Computed values

Compound  Space group  Case  Theory  Remark  Result  lab value
tetragonal InCuBi2O2S2  P-4m2, no. 115  on the lattice of LiCuBi2O2S2  rev-vdW-DF2  -  density of states within about 0.2 eV of the Fermi energy 0.333 states/eV per atom  -
rhombohedral Cr5Ga2C3  R-3m, no. 166  at 12 GPa  PET-OMat-S (machine-learned potential)  -  mean atomic volume 10.1 Å3/atom  -
monoclinic Sn6Ge7Pb3  Pm, no. 6  at 2 GPa  optB88-vdW  -  density of states within about 0.4 eV of the Fermi energy 0.219 states/eV per atom  -
chalcopyrite AgGaTe2  -  -1% uniaxial strain along [110]  CHGNet 0.3.0 (machine-learned potential)  doubtful: it relaxed to a cell whose proportions differ from the given one's by over 8%  mean atomic volume 31.0 Å3/atom  unstrained AgGaTe2 (I-42d): volume 29.51 Å³/atom (diffraction)